Within Stillinger-Weber (force field), Cd2Zn5HgS2Te6 (space group Amm2) is found to have a V/N of 28.0 A^3/atom.
NbCoSi (space group P4/nmm) was studied in TM, where its V/N equals 13.3 A^3/atom.
Within DFT (PBEsol), orthorhombic PdSi is found to have a V/N of 14.5 A^3/atom. Experiment gives it a volume of 14.65 Å³/atom (diffraction).
Mn5Fe2 (space group C2/c) was studied in MEAM (force field), where its V/N equals 12.2 A^3/atom.
IrCoGe2Si2 (space group C2/m) was studied in mBEEF, where its V/N equals 14.6 A^3/atom.
Sr2ZrTaO6 (space group Fm-3m) was studied in r²SCAN+D3(BJ)-ATM, where its V/N equals 13.6 A^3/atom.
Within DFT (PBEsol), TaGa2Al (space group I4/mmm) is found to have a V/N of 15.3 A^3/atom.
Within hybrid DFT (HSE06), Na3HCl2 (space group P-3m1) is found to have a V/N of 20.1 A^3/atom.
Within r²SCAN+SOC, TaMo2 (space group Fd-3m) is found to have a V/N of 16.9 A^3/atom.
Hf2Zr2Nb3N7 (space group C2/m) was studied in DFT (PBEsol), where its V/N equals 11.1 A^3/atom.
LaO2 (space group Amm2) was studied in MACE-MPA-0 (machine-learned potential), where its V/N equals 15.7 A^3/atom.
Within PET-OMat-S (machine-learned potential), Ga3Al2N3SbAs (space group Cm) is found to have a V/N of 16.0 A^3/atom.
Within MACE-MPA-0 (machine-learned potential), Sc2Pt5Zn (space group Pbam) is found to have a V/N of 16.0 A^3/atom.
Within SevenNet-l3i5 (machine-learned potential), Y4In2O9 (space group Cm) is found to have a V/N of 13.8 A^3/atom.
ZrTiPt2Si2 (space group R3m) was studied in DFT (PBEsol), where its V/N equals 17.6 A^3/atom.
Within DFT (r2SCAN), AgAlSiTe2Se2 (space group C2) is found to have a V/N of 28.0 A^3/atom.
Within DFT (PBEsol), BaPtAuBi2 (space group P2_1/m) is found to have a V/N of 26.7 A^3/atom.
Within DFT (PBEsol), CaY2Cu (space group P4/mmm) is found to have a V/N of 27.8 A^3/atom.
Hf3ZrP3O (space group Imma) was studied in DFT (PBEsol), where its V/N equals 16.1 A^3/atom.
Within r²SCAN+D3(BJ), Y2CI2 (space group R-3m) is found to have a V/N of 27.0 A^3/atom.
Ir2Rh3Pt2 (space group P-1) was studied in DFT (r2SCAN), where its V/N equals 14.3 A^3/atom.
Within DFT (PBEsol), ReSeTe (space group F-43m) is found to have a V/N of 21.9 A^3/atom.
rock-salt ZnO was studied in DFT (PBEsol), where its V/N equals 9.8 A^3/atom. When ZnO (P63mc) is measured, the volume is 11.80 Å³/atom (diffraction).
YZn2Ga2 (space group P4/nmm) was studied in DFT (r2SCAN), where its V/N equals 17.9 A^3/atom.
Within DFT (PBEsol), Rb2LiSb (space group Cmcm) is found to have a V/N of 38.2 A^3/atom.
Within DFT (PBEsol), BaSrBi (space group P4/nmm) is found to have a V/N of 40.8 A^3/atom.
Within PET-MAD-S 1.6+D3(BJ) (machine-learned potential), NbTeI3 (space group P2/c) is found to have a V/N of 35.5 A^3/atom.
Within DFT-LDA, Rb2K2AuBr2Cl (space group P2/m) is found to have a V/N of 33.8 A^3/atom.
Within HSE06+D3, Hf2ZrTiSe8 (space group P2/m) is found to have a V/N of 24.8 A^3/atom.
Within DFT (PBEsol), Mg4TeS3 (space group Amm2) is found to have a V/N of 25.8 A^3/atom.
CaPtPdGa2 (space group P4/nmm) was studied in r²SCAN+SOC, where its V/N equals 18.6 A^3/atom.
RuGeSi (space group P4/nmm) was studied in r²SCAN-L, where its V/N equals 15.4 A^3/atom.